First-principles data

[PET-OMat-S (machine-learned potential)] RhPdZnAl [P4mm]: volume = 14 Å³ per atom
[DFT (PBEsol)] NaBaSb [P4/nmm]: volume = 34 Å³ per atom
[rev-vdW-DF2] ordered Cd0.5Hg0.5S0.5Te0.5 [R3m], ε_biax = -1.2% in the (10-10) plane: volume = 31 Å³ per atom
[hybrid DFT (HSE06)] ordered Hg0.75Zn0.25S0.25Te0.75 [Amm2]: volume = 31 Å³ per atom
[vdW-DF-C09] Ir4Ga3Ge [P4/mmm]: volume = 14 Å³ per atom
[PET-MAD-S 1.6 (machine-learned potential)] ordered Zn0.5Hg0.5Se [Cmmm]: volume = 27 Å³ per atom
[DFT (PBEsol)] Cd4PbS4Se [R3m]: volume = 27 Å³ per atom
[PET-OMAD-S (machine-learned potential)] Ni2PtTe6 [R-3]: volume = 23 Å³ per atom
[DFT (r2SCAN)] ordered Sn0.125Ge0.125Si0.75 [Cm]: volume = 22 Å³ per atom
[HISS] SrAg2GaGe [Imm2]: volume = 22 Å³ per atom
[DFT (r2SCAN)] ordered LaAl0.25Ga0.75 [Cm]: volume = 28 Å³ per atom
[vdW-DF] Ruddlesden-Popper Ba2ZrO4 [I4/mmm], +1% axial strain in the [100] direction: volume = 18 Å³ per atom [lab value: unstrained Ba2ZrO4 (I4/mmm): volume = 17.16 Å³/atom (diffraction)]
[hybrid DFT (HSE06)] LaTi2GaC [P4/mmm] (remark: doubtful): volume = 19 Å³ per atom
[HSE06+D3(BJ)] ordered HfTeSe0.5S3.5 [P1]: volume = 23 Å³ per atom
[DFT (r2SCAN)] AgAu2TeSe3Cl [Cm]: volume = 27 Å³ per atom
[MACE-MPA-0 (machine-learned potential)] MgZn5S2Se4 [Cm]: volume = 23 Å³ per atom
[MACE-MPA-0 (machine-learned potential)] Cu2HgSnTe2Se2 [Fmm2]: volume = 28 Å³ per atom
[OFR2] Sr2CuO2Se [P4/mmm]: volume = 17 Å³ per atom
[hybrid DFT (HSE06)] NaY2AgSe4 [P2/m], -2% axial strain in the [010] direction: volume = 25 Å³ per atom
[DFT (PBEsol)] YPd2Al [P63/mmc], under an applied pressure of 3 GPa: volume = 18 Å³ per atom
[SG4] Li2Ba2SbBi [P-6m2]: volume = 31 Å³ per atom
[MS2] Ti3Ir2In3 [P-62m]: volume = 17 Å³ per atom
[DFT (r2SCAN)] BaPtZn [P63/mmc], -1% uniaxial strain along [11-20]: volume = 26 Å³ per atom
[DFT (r2SCAN)] NaLiTlSb [R3m]: volume = 29 Å³ per atom